Calculated properties

| crystal | space group | case | functional | remark | result | experiment |
|---|---|---|---|---|---|---|
| MgZnO2 | No. 166 | strained +5.4% in shear between [0001] and [11-20] | RS-DDH | - | calculated band gap 5.11 eV | MgZnO2 (alloy, P63mc): band gap = 4.5 eV (film) |
| Cu2ZnGeTe4 | I-42m | -0.75% uniaxial strain along [100] | HISS | - | calculated band gap 0.78 eV | - |
| Cd5OS4 | I-4m2 | - | SevenNet-l3i5 (machine-learned potential) | without LO-TO splitting | highest zone-center phonon 328 cm-1 | - |
| BaCu2HfS4 | I222 | -2.4% uniaxial strain along [100] | HSE06 | - | calculated smallest direct gap 2.650 eV | - |
| HgZn3S3Te | No. 160 | - | HSE06 | - | calculated band gap 0.00 eV | - |
| Ba2AuTlO4 | P4/mmm | on the lattice of Ba2AuInO4 | PBEsol | - | reflectance at 589 nm 19.09 %; refractive index at 589 nm 2.547; extinction coefficient at 589 nm 0.100; refractive index at 193 nm 1.863; extinction coefficient at 193 nm 1.090 | - |
| WFe3Si2 | No. 123 | - | r²SCAN | - | density of states within about 0.2 eV of the Fermi level 0.413 states/eV per atom | - |
| CaPtPb2O6 | No. 65 | - | PET-OMat-S (machine-learned potential) | without LO-TO splitting | highest zone-center phonon 576 cm-1 | - |
| LiTaTe2 | No. 194 | - | HSE06 | - | formation energy -0.69 eV/atom | - |
| ZrCu2Si2 | No. 139 | - | LAK | doubtful: it includes the strain energy of another functional's geometry | formation energy -0.43 eV/atom | - |
| SrCa2N2 | No. 164 | - | PBEsol | - | hole mass (harmonic mean over directions) 1.429 m_e; shear modulus (Hill average) 30.39 GPa; Young's modulus (Hill average) 79.51 GPa; elastic constant C11 127.1 GPa; elastic constant C12 53.70 GPa | - |
| Co2NiGe2 | No. 160 | +1.6% strain along the [11-20] axis, no transverse cell relaxation | PBEsol | - | density of states within about 0.2 eV of the Fermi level 0.519 states/eV per atom; energy relative to the unstrained cell 3.175 meV/atom; uniaxial stress, positive in tension 5.239 GPa | - |
| Ba4SiGeO8 | Pmn21 | at 4 GPa | HSE06 | without LO-TO splitting | highest zone-center phonon 939 cm-1 | - |
| Na2InGaH4 | No. 38 | [001] axis strained uniaxially by +1.6% | r²SCAN | - | calculated band gap 1.14 eV | - |
| HfIrCu | Cmcm | - | r²SCAN | - | lowest optical phonon at the zone centre (negative if imaginary) 86.44 cm⁻¹ | - |
| Mg2Cd2Zn2Se3S3 | P1 | - | r²SCAN | - | static dielectric constant 8.3 | - |